First-principles data

- PtNiGe2 [Pmn21]: PW91 mean density of states in a window of roughly ±0.2 eV centred on EF 0.317 states/eV per atom
- SnGe (0001) surface [R-3m], 14.1-Å-thick slab passivated with hydrogen: DFT-PBEsol (remark: doubtful) mean density of states in a window of roughly ±0.2 eV centred on EF 0.023 states/eV per atom
- SrSi, (100) film, about 9 Å thick, with Sc for the outermost Sr: DFT (LDA) mean density of states in a window of roughly ±0.2 eV centred on EF 1.134 states/eV per atom
- AuPd (001) surface [P2/m], film thickness 18.4 Å: DFT-PBE (remark: doubtful) mean density of states in a window of roughly ±0.2 eV centred on EF 0.730 states/eV per atom
- Fe2B (diiron boride) [I4/mcm], (101) face, film thickness 8.0 Å: DFT-PBEsol mean density of states in a window of roughly ±0.2 eV centred on EF 0.794 states/eV per atom, spin polarization around the Fermi energy -27.39 %, largest atomic spin magnetic moment 2.324 μB
- B1 hafnium carbide (001) surface, film thickness 9.3 Å: rVV10 mean density of states in a window of roughly ±0.2 eV centred on EF 0.149 states/eV per atom
- TaW [Imma], (010) surface, 4.6 Å film: DFT (LDA) mean density of states in a window of roughly ±0.2 eV centred on EF 1.197 states/eV per atom
- δ′-Ti2N [I41/amd], (001) surface, 11.1 Å film: DFT (LDA) mean density of states in a window of roughly ±0.2 eV centred on EF 0.613 states/eV per atom
- Hf2TiN3 [Immm], (010) surface, 6.7 Å film: r2SCAN+rVV10 mean density of states in a window of roughly ±0.2 eV centred on EF 0.350 states/eV per atom
- Sn8AuPt (100) surface [C222], film thickness 12.9 Å: optB86b-vdW (remark: doubtful: the cells may differ in a second way, such as a distortion that only some of them made, so their differences needn't come from the stated change) mean density of states in a window of roughly ±0.2 eV centred on EF 0.458 states/eV per atom
- CuAu-type NiPt (110) surface, film thickness 9.5 Å: DFT-PBE mean density of states in a window of roughly ±0.2 eV centred on EF 2.195 states/eV per atom
- Cu5Ni (001) surface [P2/m], film thickness 12.5 Å: DFT-PBE mean density of states in a window of roughly ±0.2 eV centred on EF 0.489 states/eV per atom
- PdTiSi2 (010) surface [Pmc21], film thickness 14.3 Å: DFT-PBEsol mean density of states in a window of roughly ±0.2 eV centred on EF 0.590 states/eV per atom
- TiO (titanium monoxide) [P-6m2]: DFT-PBEsol (remark: doubtful) mean density of states in a window of roughly ±0.2 eV centred on EF 0.033 states/eV per atom
- cubic magnesium stannide: DFT-PBE mean density of states in a window of roughly ±0.2 eV centred on EF 0.090 states/eV per atom
- Sc5Cl8 (pentascandium octachloride) [C2/m], freestanding sheet, 2L: DFT (LDA) mean density of states in a window of roughly ±0.2 eV centred on EF 0.426 states/eV per atom
- Cr3Te4 [C2/m]: DFT-PBEsol mean density of states in a window of roughly ±0.2 eV centred on EF 0.432 states/eV per atom, spin polarization around the Fermi energy 34.81 %, largest atomic spin magnetic moment 3.136 μB [experimental value: ordered moment 2.68 μB (monoclinic, single crystal, for Cr, 3 K, field-dependent magnetization M(H))]
- CoFeMn (100) surface [Fmm2], film thickness 5.5 Å: DFT-PBEsol (remark: doubtful) mean density of states in a window of roughly ±0.2 eV centred on EF 1.384 states/eV per atom, spin polarization around the Fermi energy -16.04 %, largest atomic spin magnetic moment 3.711 μB
- Ta3VSe8 [C2/m], sheet, 1 layer: DFT-r2SCAN mean density of states in a window of roughly ±0.2 eV centred on EF 0.398 states/eV per atom, spin polarization around the Fermi energy -13.10 %, largest atomic spin magnetic moment 1.433 μB
- L12 MnPt3 (111) surface, film thickness 11.3 Å: DFT-PBE mean density of states in a window of roughly ±0.2 eV centred on EF 0.912 states/eV per atom, spin polarization around the Fermi energy 7.38 %, largest atomic spin magnetic moment 4.022 μB
- MoWGeSi3 (110) surface [P4mm], film thickness 9.1 Å: DFT-PBE mean density of states in a window of roughly ±0.2 eV centred on EF 0.476 states/eV per atom
- NiBe, slab cut parallel to the (110) plane, thickness t ≈ 11 Å: optB88-vdW mean density of states in a window of roughly ±0.2 eV centred on EF 0.406 states/eV per atom
- NiAl3 (nickel trialuminide) [R-3m], (11-20) face, film thickness 5.6 Å: DFT-PBEsol mean density of states in a window of roughly ±0.2 eV centred on EF 0.466 states/eV per atom
- Pt2Mo-type Ni2V (100) surface, film thickness 5.0 Å: DFT-PBE mean density of states in a window of roughly ±0.2 eV centred on EF 1.539 states/eV per atom
- Ti2SiGe3 (100) surface [C2], film thickness 4.3 Å: DFT-PBE mean density of states in a window of roughly ±0.2 eV centred on EF 0.786 states/eV per atom
- Ti (titanium), slab cut parallel to the (0001) plane, about 9 Å thick, with niobium in place of the outermost titanium: DFT-PBEsol mean density of states in a window of roughly ±0.2 eV centred on EF 1.756 states/eV per atom
- PdNiSi2 [Pmc21]: DFT-PBEsol mean density of states in a window of roughly ±0.2 eV centred on EF 0.261 states/eV per atom
- orthorhombic platinum silicide (001) surface [Pnma], film thickness 5.9 Å: DFT-PBEsol mean density of states in a window of roughly ±0.2 eV centred on EF 0.543 states/eV per atom
- HgSiCSe [R3m]: PBE+D3(BJ) mean density of states in a window of roughly ±0.2 eV centred on EF 0.345 states/eV per atom, average Fermi velocity 3.462 10⁵ m/s
- IrO2 (iridium oxide) [P42/mnm], (100) face, film thickness 4.5 Å: DFT-PBEsol mean density of states in a window of roughly ±0.2 eV centred on EF 0.863 states/eV per atom
- TiSe [P63/mmc], (10-10) surface, 5.8 Å film: DFT (LDA) (remark: doubtful) mean density of states in a window of roughly ±0.2 eV centred on EF 0.596 states/eV per atom
- BaCu2PAs [I4mm]: DFT-r2SCAN mean density of states in a window of roughly ±0.2 eV centred on EF 0.453 states/eV per atom